Calculated properties

- monolayer MoSSe (S side down) on ZrC(100): r²SCAN+rVV10 with HSE06 band edges (remark: this method failed a lab check: a barrier's change between two contacts, against spectra) n-type Schottky barrier height 0.166 eV, p-type Schottky barrier height 1.78 eV
- monoclinic Ir₄Si₅(001)/cubic Nb₃Sn(100): r²SCAN+rVV10 interfacial work of separation 3.77 J/m², shortest nearest-neighbor distance across the interface 2.48 Å, work function difference (Ir₄Si₅ minus Nb₃Sn) 0.869 eV
- cubic Yb(111)/fcc Cu(111): r²SCAN+rVV10 interfacial work of separation 2.48 J/m², shortest nearest-neighbor distance across the interface 2.69 Å, work function difference (Yb minus Cu) -2.16 eV
- a-SiO₂–Ga₃Zr interface: r²SCAN (remark: a learned potential made the glass) effective work function 4.17 eV, Φm of the separated electrode 4.35 eV, work of adhesion Wad for rigid separation 0.144 J/m²
- TiTe₂/monolayer InSe junction: r²SCAN+rVV10 work of adhesion W_adh for rigid separation 0.228 J/m², vertical distance between the monolayer and the surface 3.58 Å, work function Φ of the contact 5.02 eV, VL shift on addition of the two-dimensional layer -0.0465 eV
- cubic GaP(110)/half-Heusler ZrCoBi(110): r²SCAN+rVV10 interfacial work of separation 1.63 J/m², shortest nearest-neighbor distance across the interface 2.24 Å, interfacial dipole energy 0.981 eV
- trigonal La₂O₃(0001)/tetragonal MnF₂(100): r²SCAN+rVV10 interfacial work of separation 1.04 J/m², shortest nearest-neighbor distance across the interface 2.01 Å, interfacial dipole energy -1.54 eV
- YGa₃ in Pm-3m: r²SCAN E_f -0.5 eV atom⁻¹
- D88 Ti₅Si₃(10-10)/orthorhombic Zn₂SnO₄(100) [spinel (110)]: r²SCAN+rVV10 shortest nearest-neighbor distance across the interface 1.89 Å, interfacial dipole energy -0.371 eV
- body-centered cubic Li(110)/Pu2C3-type Y₂C₃(110): r²SCAN+rVV10 interfacial work of separation 1.60 J/m², shortest nearest-neighbor distance across the interface 2.10 Å, work function difference (Li minus Y₂C₃) 0.636 eV
- Ti₂AlC on GaSb(100): r²SCAN areal energy density of the interface -0.107 J/m²
- molybdenum mononitride in P6₃/mmc: r²SCAN G 227 GPa, Young's modulus (Y) 567 GPa [experimental value: MoN (P63mc): shear modulus = 190 GPa (ultrasonic sound velocities)]
- t-ZrO₂(101)/tetragonal Ba₂PbO₄(112): r²SCAN+rVV10 interfacial work of separation 1.59 J/m², shortest nearest-neighbor distance across the interface 2.03 Å, interfacial dipole energy 1.52 eV
- a-SiO₂–Cu₃Co interface: r²SCAN with HSE06 band edges (remark: a learned potential made the glass; doubtful) p-type Schottky barrier height 5.10 eV
- hexagonal Al₅C₃N(0001) on hexagonal MoSe₂(0001), coincidence cell 2: r²SCAN+rVV10 with HSE06 band edges band offset VBM(Al₅C₃N) − VBM(MoSe₂) 0.323 eV, band offset CBM(Al₅C₃N) − CBM(MoSe₂) 1.22 eV
- Fd-3m Si(111) on R-3c Ga2O3(0001): r²SCAN+rVV10 with HSE06 band edges band offset VBM(Si) − VBM(Ga₂O₃) 4.32 eV, band offset CBM(Si) − CBM(Ga₂O₃) 0.803 eV [experimental value: the interface of Si with Ga2O3 (amorphous): valence band offset = 3.5 eV (Si's edge is the higher, amorphous Ga2O3, by PLD, XPS Kraut method), conduction band offset = 0.2 eV (Ga2O3's edge is the higher, amorphous Ga2O3, by PLD, XPS Kraut method)]